| compound | space group | system | measured | method | remark | result |
|---|---|---|---|---|---|---|
| Ga₂InAs₃ | P6₃mc, #186 | lattice parameters set to InGa₂Sb₃ values | - | PBE | - | average nearest-neighbor distance ⟨dNN⟩ 2.717 Å; average distance from the As site to its 4 nearest neighbors 2.755 Å |
| GePb7 | P-43m | - | - | PET-OMat-S (machine-learned potential) | without LO-TO splitting | maximum zone-center phonon frequency (no LO-TO splitting) 155 cm-1 |
| Ca3Hg2 | P4/mbm | +1.5% biaxial strain in the (110) plane | - | r2SCAN | - | density of states N(E) averaged over approximately EF ± 0.2 eV 0.745 states/eV per atom |
| tungsten disulphide | P6₃/mmc, #194 | - | highest zone-centre phonon = 438 cm⁻¹ (at 300 K, by infrared reflectance, on a pressed pellet) | r2SCAN+rVV10 | without LO-TO splitting | maximum zone-center phonon frequency (no LO-TO splitting) 442 cm-1 |
| ordered W₀.₃₇₅Mo₀.₆₂₅N | Pmm2, #25 | Pmm2 ordering, 56% unlike pairs | - | LDA | - | density of states N(E) averaged over approximately EF ± 0.4 eV 0.368 states/eV per atom; isotropic shear modulus μ (Hill approximation) 238.8 GPa; E_VRH 600.6 GPa; relative energy vs. Pm ordering -0.180 meV atom⁻¹; ν_VRH 0.257; longitudinal sound speed in the polycrystalline material 7.732 km s⁻¹ |
| Al₄RhPt | P4/mmm, #123 | uniaxial [100] strain of +1.5% | - | PET-MAD-S 1.6 (machine-learned potential) | - | strain energy 2.706 meV atom⁻¹; uniaxial stress (tension positive) 3.373 GPa |
| Hf2ZrSSe5 | P3m1 | +0.8% biaxial strain in the (0001) plane | - | PBE+D3(BJ) | - | computed direct gap Eg,dir 0.871 eV |
| high quartz (silicon dioxide) | - | (0001) biaxial strain, ε = +1.5% | unstrained SiO2 (P42/mnm): optical gap = 8.75 eV (single crystal, 290 K, optical absorption threshold) | PBEsol | - | computed direct gap Eg,dir 5.787 eV |
| BaNi4In2Si4 | I-42m | - | - | PBE | - | E_f -0.29 eV atom⁻¹ |
| Al₆CoIr₅ | Cmmm, #65 | - | - | PBE | - | density of states N(E) averaged over approximately EF ± 0.4 eV 0.250 states/eV per atom; spin polarization P close to the Fermi level 26.06 %; largest single-site spin moment (m_max) 0.669 Bohr magnetons |
| Mn₂MgCa₂O₇ | I4/mmm, #139 | - | - | r2SCAN | - | magnetic moment 0.00 Bohr magnetons per atom |
| Al₂GaAs₃ | P3m1, #156 | - | - | PBE+D4 | - | computed band gap 1.14 eV |
| GaBa₂SbO₆ | P4/mmm, #123 | - | - | SevenNet-l3i5 (machine-learned potential) | - | E_f -2.13 eV atom⁻¹ |
| TaW7N8 | Fmm2 | on the lattice of TaNb7N8 | - | LAK | - | density of states N(E) averaged over approximately EF ± 0.4 eV 0.485 states/eV per atom |
| SrSnCSe | R3m | at 2 GPa | - | r2SCAN | - | mean atomic volume 27.4 Å³ per atom |
| Sn2SiGeO8 | Pmmm | - | - | r2SCAN | - | longest Sn bond length in the first coordination shell 2.054 Å |
| cubic double perovskite MoZnSr₂O₆ | - | uniaxial [001] strain of -2% | - | LDA | - | ρ 6.100 g/cm³; average nearest-neighbor distance ⟨dNN⟩ 2.059 Å; smallest first-neighbour distance of oxygen 1.866 Å; longest O bond length in the first coordination shell 2.036 Å; average transverse strain 0.687 % |
| ordered Sn₀.₃Si₀.₇ | R3m, #160 | uniaxial [11-20] strain of +2% | - | PBEsol | - | average transverse strain -0.537 % |
| VWSe₂Te₂ | P-6m2, #187 | - | - | LDA | - | density of states N(E) averaged over approximately EF ± 0.2 eV 0.523 states/eV per atom; spin polarization P close to the Fermi level -8.12 %; largest single-site spin moment (m_max) 0.547 Bohr magnetons |
| ordered MnHg₀.₅Cd₀.₅ | Fm-3m, #225 | - | - | MACE-MPA-0 (machine-learned potential) | - | E_f 0.28 eV atom⁻¹ |
| Al₃AgNa₂O₆ | C2/c, #15 | - | - | MACE-MPA-0 (machine-learned potential) | - | mean atomic volume 10.3 Å³ per atom |
| TiNb2CN2 | I4mm | - | - | MACE-MPA-0 (machine-learned potential) | - | isotropic shear modulus μ (Hill approximation) 141.5 GPa; E_VRH 364.7 GPa; elastic stiffness constant C11 504.0 GPa; elastic stiffness constant C12 277.6 GPa; elastic stiffness constant C13 149.0 GPa; elastic stiffness constant C33 461.4 GPa |
| ordered SnS₀.₂₅Se₀.₇₅ | Pmmm, #47 | - | - | r2SCAN | - | mean atomic volume 26.6 Å³ per atom |
| cuprous sulfide | Pn-3m, #224 | (001) biaxial strain, ε = +1.5% | unstrained Cu2S (P43212): volume = 15.02 Å³/atom (diffraction) | LDA | - | mean atomic volume 18.7 Å³ per atom |
| GaCuNiTi | P4mm, #99 | - | - | MACE-MPA-0 (machine-learned potential) | - | mean atomic volume 13.5 Å³ per atom |
| ordered In₀.₅Ga₀.₅Sb | P3m1, #156 | - | - | PBEsol+D3(BJ) | - | minimum optical phonon frequency ω_min at the Γ point (imaginary modes negative) 28.53 cm-1 |
| TlInCo₄ | P-6m2, #187 | P = 4 GPa | - | LDA | - | density of states N(E) averaged over approximately EF ± 0.2 eV 1.773 states/eV per atom; spin polarization P close to the Fermi level -66.27 %; largest single-site spin moment (m_max) 1.257 Bohr magnetons |
| Co₆ZrGe₆ | P6/mmm, #191 | biaxially strained by +1.6% in the (11-20) plane, cell otherwise fixed | - | PBE+SOC | - | density of states N(E) averaged over approximately EF ± 0.4 eV 0.730 states/eV per atom |
| Be₄PbSSe₄ | Imm2, #44 | - | - | r2SCANh | - | computed direct gap Eg,dir 1.666 eV |
| CoLiF₄ | P2₁/c, #14 | AFM, alternating (001) planes | - | PBEsol | - | magnetic moment 0.00 Bohr magnetons per atom |
| InCu₂LaO₄ | C2/m, #12 | biaxially strained by +2% in the (001) plane, cell otherwise fixed | - | PBE | - | strain energy 10.03 meV atom⁻¹; average of the two in-plane principal stresses (tension taken as positive) 4.676 GPa |
| antiperovskite Ca3PbO | Pm-3m | - | - | PBEsol | - | bulk modulus K 57 GPa |